Calculated properties

Q: What does r2SCAN+rVV10 give for O<sub>4</sub>Pd<sub>3</sub>Sr [Pm-3n, #223]?
A: The K<sub>0</sub> is 181 GPa.

Q: What does r2SCAN+U+rVV10 give for TiV(PO4)3 [R-3]?
A: The shear modulus is 44 GPa and the Young's modulus is 107 GPa.

Task: estimate the r2SCAN+rVV10 result for CsNaLiSb [P-3m1].
Answer: magnetization M 0.0 Bohr magnetons per atom

Task: estimate the r2SCAN+rVV10 result for Ba<sub>3</sub>OSi [Cmcm, #63].
Answer: shear modulus 16 GPa and Young's modulus 41 GPa

Q: What does r2SCAN+rVV10 give for Bi<sub>2</sub>Na<sub>6</sub>O [C2/c, #15]?
A: The magnetization M is 0.0 Bohr magnetons per atom.

Task: estimate the r2SCAN result for Al<sub>3</sub>CuHfTa [R3m, #160].
Answer: transport spin polarization (negative if minority spins dominate) 0.00 %, smallest principal plasma frequency 2.65 eV, intraband plasma frequency maximised over crystal directions 2.79 eV, resistivity–mean free path product 23.1 10⁻¹⁶ Ω m², resistivity × electron MFP, best axis 22.2 10⁻¹⁶ Ω m² and resistivity × electron MFP, worst axis 25.3 10⁻¹⁶ Ω m²

Task: estimate the r2SCAN result for InMo<sub>3</sub>O<sub>6</sub> [Cm, #8].
Answer: largest atom-resolved magnetic moment 0.50 μ_B, magnetization 0.00 T and energy change from FM to the most stable non-FM ordering -3.5 meV per magnetic atom

Task: estimate the PBEsol result for the GeNiZr<sub>4</sub> (310) surface [I422, #97] (non-spin-polarized).
Answer: surface energy γ 2.0 J/m^2

Q: What does HSE06 give for CuSc4Ta7O24 [P2]?
A: The computed smallest valence-to-conduction band separation at the same k-point is 2.66 eV, the computed band gap including spin-orbit coupling is 2.46 eV, the crystal density is 7.50 g/cm³ and the decomposition energy ΔE<sub>d</sub> (compound minus competing phases) is 21 meV/atom.

Task: estimate the r2SCAN result for CRu<sub>3</sub>Ta [Pm-3m, #221].
Answer: magnetization M 0.0 Bohr magnetons per atom

Q: What does r2SCAN give for CCo<sub>6</sub>NZn<sub>2</sub> [P4/mmm, #123]?
A: The formation energy is 0.0 eV atom⁻¹.

Task: estimate the r2SCAN result for CaIn<sub>4</sub>Pt [Cmcm, #63].
Answer: shear modulus 30 GPa and Young's modulus 77 GPa

Task: estimate the r2SCAN result for IMn<sub>2</sub>Pd<sub>7</sub> [I4/mmm, #139].
Answer: magnetization M 0.0 Bohr magnetons per atom

Q: What does HSE06, as a correction to r2SCAN+rVV10 give for the CuK<sub>2</sub>P (010) surface [Cmcm, #63] (remark: about 0.3 eV more on a face of like energy)?
A: The ionization energy (HSE06) is 3.07 eV and the EA (HSE06) is 1.19 eV.

Q: What does HSE06 give for La<sub>4</sub>O<sub>4</sub>Se<sub>3</sub> [Amm2, #38]?
A: The atomic volume is 21 Å³ per atom.
In the lab, La4O4Se3 (Amm2) shows a volume of 21.02 Å³/atom (298 K, diffraction).

Q: What does r2SCAN give for the He<sub>i</sub> defect in IrNaSi<sub>2</sub> [Cmcm, #63]?
A: The M<sub>tot</sub>(host cell + one He atom) − M<sub>tot</sub>(host cell) is 0.00 μ_B.